{"formula": "Co3TlO4", "sg": "I4/m", "xc": "r2SCAN", "net spin moment [μ_B/atom]": 0.00}
{"formula": "FeCoPdNi", "sg": "Pmmm", "case": "(100)-plane biaxial strain: +1.5%", "xc": "PBE", "net spin moment [μ_B/atom]": 1.39, "measured": "unstrained FeCoPdNi (alloy, Fm-3m): saturation moment per atom = 1.453 μB (50 K, isothermal magnetization)"}
{"formula": "calcite-type FeBO3", "sg": "R-3c", "xc": "LDA", "remark": "not the ground state", "net spin moment [μ_B/atom]": 0.98}
{"formula": "SrFeCO2", "sg": "P4/mmm", "case": "AFM stacking of FM (001) layers", "xc": "MS2", "net spin moment [μ_B/atom]": 0.00}
{"formula": "rutile FeF2", "sg": "P4_2/mnm", "case": "(001)-plane biaxial strain: +1%", "xc": "rSCAN", "net spin moment [μ_B/atom]": 0.00, "measured": "FeF2 (amorphous): saturation moment per atom = 1.3 μB (film, approximate; saturated at high field, below 21 K, magnetization)"}
{"formula": "shandite Co3Sn2S2", "xc": "HSE06", "net spin moment [μ_B/atom]": 0.14, "measured": "saturation moment per atom = 0.12 μB (shandite, single crystal, 5 K, VSM hysteresis loop with fit)"}
{"formula": "Mn2IrCo", "sg": "C2/m", "xc": "r2SCAN", "remark": "not the ground state", "net spin moment [μ_B/atom]": 1.76}
{"formula": "Ru3Cu2", "sg": "P-3m1", "xc": "PBE", "net spin moment [μ_B/atom]": 0.19}
{"formula": "MnB2", "sg": "P6/mmm", "xc": "PW91", "remark": "not the ground state", "net spin moment [μ_B/atom]": 0.60, "measured": "saturation moment per atom = 0.19 μB (per Mn atom, corrected for Mn3B4 impurity)"}
{"formula": "Fe2Pt3Pd3", "sg": "P4mm", "case": "constrained to the Fe2Pt3Ni3 lattice", "xc": "PBEsol", "net spin moment [μ_B/atom]": 1.00}
{"formula": "LaMn4Al8", "sg": "I4/mmm", "case": "(001)-plane biaxial strain: -0.75%", "xc": "PBEsol", "net spin moment [μ_B/atom]": 0.65}
{"formula": "Fe9PtNi2", "sg": "P4/mmm", "xc": "PBE", "net spin moment [μ_B/atom]": 2.15}
{"formula": "MnSe", "sg": "F-43m", "case": "AFM stacking of FM (001) layers", "xc": "r2SCAN", "net spin moment [μ_B/atom]": 0.00}
{"formula": "PtNiCu2", "sg": "Cm", "xc": "PBE", "remark": "doubtful", "net spin moment [μ_B/atom]": 0.06}
{"formula": "Mn6SnGeC2", "sg": "P4/mmm", "xc": "PBE", "net spin moment [μ_B/atom]": 0.63, "measured": "MnSn0.166667Ge0.166667C0.333333 (alloy, Pm-3m): saturation moment per atom = 0.144 μB (1.8 K, isothermal magnetization M(H))"}
{"formula": "Sc2RuBiO6", "sg": "R3", "case": "+1.5% biaxial strain in the (0001) plane", "xc": "PBE", "net spin moment [μ_B/atom]": 0.10}
{"formula": "RhPd2Ni", "sg": "Pmm2", "case": "constrained to the CoPd2Ni lattice", "xc": "LDA", "net spin moment [μ_B/atom]": 0.00}
{"formula": "Pb3Ru2O7", "sg": "I4/mmm", "xc": "PBE", "remark": "doubtful", "net spin moment [μ_B/atom]": 0.16}
{"formula": "Ba2FeTaO6", "sg": "P4/mmm", "case": "under +1.5% shear between [001] and [110]", "xc": "LDA+U", "net spin moment [μ_B/atom]": 0.49}
{"formula": "Fe2Co2Pd3Ni", "sg": "P2/m", "case": "(001)-plane biaxial strain: +1.6%", "xc": "PBEsol", "net spin moment [μ_B/atom]": 1.43}
{"formula": "BiFe2AlO6", "sg": "R3", "xc": "HSE06", "net spin moment [μ_B/atom]": 0.00}
{"formula": "SrCo3Sn4O12", "sg": "Im-3", "xc": "PBE+U", "net spin moment [μ_B/atom]": 0.15}
{"formula": "FeB", "sg": "Pnma", "case": "magnetic ordering: ferromagnetic", "xc": "PBEsol", "net spin moment [μ_B/atom]": 0.55, "measured": "FeB (beta-FeB type, Pnma): saturation moment per atom = 0.55 μB (4 K, magnetometry)"}
{"formula": "Cr3MnSi4", "sg": "R3", "xc": "PBE", "net spin moment [μ_B/atom]": 0.43}